Calculated properties

PBEsol+DMFT run on HfZr2TiO8 [C222], -1.5% biaxial strain in the (010) plane finished: calculated electronic band gap = 4.68 eV
MACE-MPA-0 (machine-learned potential) run on cubic NaCaPbNbO6 [F-43m] (remark: without LO-TO splitting) finished: highest phonon wavenumber at q = 0 (without LO–TO splitting) = 796 cm-1
HSE06+D3(BJ) run on rhombohedral Sb2S2Se [R-3m] finished: calculated electronic band gap = 0.70 eV; vs lab value: Sb2S2Se (alloy, Pnma): band gap = 1.42 eV (film, optical transmission)
DFT (PBEsol) run on tetragonal Ag5Au2 [I4/mmm], under biaxial strain of -1% in the (100) plane (remark: doubtful: the k-mesh, or the interpolation on it, may be too coarse) finished: D(E) averaged from about 0.2 eV below to about 0.2 eV above E_F = 0.243 states/eV per atom
DFT-LDA run on rhombohedral Co2NiPt2 [R3m], lattice fixed to that of Co2NiAl2 finished: D(E) averaged from about 0.2 eV below to about 0.2 eV above E_F = 1.897 states/eV per atom, electron spin polarization in an energy window around E_F = -53.75 %, largest on-site spin moment = 1.657 Bohr magnetons
CAM-B3LYP run on triclinic C3H3N7O3 [P-1], under biaxial strain of +0.8% in the (100) plane finished: calculated electronic band gap = 7.50 eV
WC run on cubic CoCu [Pm-3m] finished: D(E) averaged from about 0.2 eV below to about 0.2 eV above E_F = 0.870 states/eV per atom, mean Fermi speed = 3.285 10⁵ m/s, electron spin polarization in an energy window around E_F = -66.98 %, largest on-site spin moment = 1.446 Bohr magnetons
HSE06 hybrid DFT run on rhombohedral BiFeO3, shear strain of +1.8% between the [1-100] and [11-20] directions finished: calculated minimum direct band gap = 3.561 eV, largest on-site spin moment = 4.063 Bohr magnetons, strain energy = 0.726 meV/atom, tangential stress = 1.006 GPa; vs lab value: BiFeO3 (R3c): ordered moment = 3.9 μB (for Fe, give or take 0.2, including the spin that spreads onto neighbouring oxygen, at 5 K, by inelastic neutron scattering, on a single crystal)
r²SCAN+D3(BJ) run on triclinic C14N2H6SeS [P1], pressure: 3 GPa finished: maximum distance from Se to its first-shell neighbors = 1.895 Å, ΔV/V = -14.17 %
r2SCAN meta-GGA run on monoclinic Fe3Au8 [C2/m], ferromagnetically ordered (remark: doubtful: the average over energy may be far from the value at the Fermi level itself, and can even change the other way) finished: D(E) averaged from about 0.4 eV below to about 0.4 eV above E_F = 0.519 states/eV per atom
r2SCAN meta-GGA run on orthorhombic SrLaCuS3 [Cmcm], [010] axis strained uniaxially by -0.8% finished: maximum distance from La to its first-shell neighbors = 2.888 Å, average lateral strain = 0.219 %
r2SCAN meta-GGA run on Zr2V4TaMoGe4 [I4mm] finished: D(E) averaged from about 0.4 eV below to about 0.4 eV above E_F = 0.500 states/eV per atom, modulus of rigidity (Hill average) = 74.25 GPa, VRH Young's modulus = 195.8 GPa, C11 = 387.7 GPa, C12 = 42.33 GPa, C13 = 103.5 GPa